{"formula": "A15 V3Sn", "sg": "Pm-3n", "xc": "vdW-DF-cx", "E_form [eV atom⁻¹]": -0.10, "measured": "formation enthalpy = -66.9 kJ/mol (cubic, 298 K)"}
{"formula": "Ca2Ta2O7", "sg": "C2", "xc": "PBE+D3", "length of lattice vector a [Å]": 12.745, "b lattice parameter [Å]": 7.394, "c-axis lattice parameter [Å]": 42.533, "β angle [°]": 95.66}
{"formula": "La3Ni", "sg": "Pnma", "xc": "PBE0", "E_form [eV atom⁻¹]": -0.19, "measured": "formation enthalpy = -52.1 kJ/mol"}
{"formula": "orthorhombic SrPbO3", "xc": "B3LYP", "volume [Å³ per atom]": 15.1, "measured": "volume = 14.54 Å³/atom (diffraction)"}